Computed values

ZnS (P63/mmc) by HSE -> calculated minimum direct energy gap 3.121 eV; vs expt.: ZnS (β, F-43m): band gap 3.54 eV (300 K)
w-BN (P63mc), biaxially strained by -0.8% in the (10-10) plane by r2SCAN+D3(BJ)-ATM -> calculated minimum direct energy gap 9.010 eV; vs expt.: BN (hexagonal (h-BN), P63/mmc): smallest direct gap 6.45 eV (film, doped, 300 K, photocurrent excitation spectroscopy)
ordered SnS0.5Se0.5, two-dimensional crystal, +3.2% in-plane uniaxial strain perpendicular to the shortest lattice vector, other dimensions fixed by LAK -> calculated minimum direct energy gap 1.661 eV
ordered Ba0.5Ca0.5H2 (Pmn21) by PBEsol+D3(BJ) -> calculated minimum direct energy gap 2.883 eV
ordered Al0.6In0.4N (R-3m) by GGA-PBEsol -> calculated minimum direct energy gap 1.921 eV
WMoO6 (P21), +1% biaxial strain in the (001) plane by GGA-PBEsol -> calculated minimum direct energy gap 1.178 eV
Cu2ClI (P3m1) by DFT-LDA -> calculated minimum direct energy gap 0.194 eV
PbHfBa2O6 (P4/mmm) by HSE06@PBE -> calculated minimum direct energy gap 2.181 eV
HfZrGe2O8 (C222) by HSEsol -> calculated minimum direct energy gap 4.714 eV
Sc3YLu2O9 (P3m1) by DFT-LDA -> calculated minimum direct energy gap 3.740 eV
Ga2InP2As (P3m1), under 6 GPa by MS2 -> calculated minimum direct energy gap 0.955 eV
TiSrY2O6 (R32), under 4 GPa by GGA-PBE -> calculated minimum direct energy gap 2.360 eV
ideal β-cristobalite GeO2 (Fd-3m) by HSEsol -> calculated minimum direct energy gap 4.835 eV; vs expt.: GeO2 (rutile, P42/mnm): band gap 4.68 eV (10 K, optical absorption)
epsilon-Bi2O3 (Pccn), -0.5% biaxial strain in the (100) plane by PBE+D3 -> calculated minimum direct energy gap 2.256 eV; vs expt.: unstrained Bi2O3 (β, tetragonal, P-421c): band gap 2.58 eV
GeSb2Te4, two-dimensional crystal by PBE0@PBE -> calculated minimum direct energy gap 1.361 eV
elpasolite Cs2LiYCl6 (Fm-3m), +2% uniaxial strain along [110] by GW (G₀W₀@PBE) -> calculated minimum direct energy gap 7.734 eV; vs expt.: unstrained Cs2LiYCl6 (Fm-3m): band gap 7.5 eV (estimate from optical spectroscopy)
kesterite-type SnZnCu2S4, -0.75% axial strain in the [001] direction by GGA-PBEsol (remark: doubtful: the gap is so narrow that the bands may be crossed or inverted) -> calculated minimum direct energy gap 0.133 eV
pyrite-type PtP2 (Pa-3) by HSE06@PBE -> calculated minimum direct energy gap 2.119 eV
thortveitite-type Mg2As2O7 (C2/m) by HSE06@PBE -> calculated minimum direct energy gap 5.409 eV
ordered MoS0.5Te1.5 (P-3m1), biaxially strained by -1.5% in the (0001) plane by GGA-PBE (remark: doubtful: the gap is so narrow that the bands may be crossed or inverted) -> calculated minimum direct energy gap 0.180 eV
ordered Ba0.5Sr0.5TiO3 (P4mm) by revPBE -> calculated minimum direct energy gap 2.319 eV; vs expt.: Ba0.5Sr0.5TiO3 (alloy, Pm-3m): smallest direct gap 3.96 eV (film, optical transmittance)
B2AlN3 (P3m1) by GGA-PBEsol -> calculated minimum direct energy gap 4.097 eV
AlIn5P6 (Pm), biaxially strained by +0.5% in the (001) plane by GGA-PBE -> calculated minimum direct energy gap 0.741 eV
W4Se7Te (P3m1) by GFN1-xTB (tight binding) -> calculated minimum direct energy gap 1.568 eV
LaOH (Fddd), under 6 GPa by GGA-PBE -> calculated minimum direct energy gap 2.238 eV
Pb2Hg3S5 (I-4m2) by DFT-LDA -> calculated minimum direct energy gap 0.486 eV
YKS2 (R-3m) by DFT-LDA -> calculated minimum direct energy gap 2.868 eV
ordered Cd0.5Hg0.5S (Cm), +1% strain along [100], no Poisson relaxation by AM05 -> calculated minimum direct energy gap 0.460 eV
BiSbO4 (Cmmm), +1.6% uniaxial strain along [001] by PBE+D3 -> calculated minimum direct energy gap 1.425 eV
anatase (TiO2), biaxially strained by -1% in the (001) plane by B3LYP -> calculated minimum direct energy gap 4.334 eV; vs expt.: unstrained TiO2 (anatase, I41/amd): smallest direct gap 3.5 eV
Ca4GeN4 (P21/c), +3% equibiaxial strain in (010), other strain components zero by GGA-PBEsol -> calculated minimum direct energy gap 1.357 eV
ScGe2SbSe5 (P3m1) by LDA+SOC -> calculated minimum direct energy gap 0.410 eV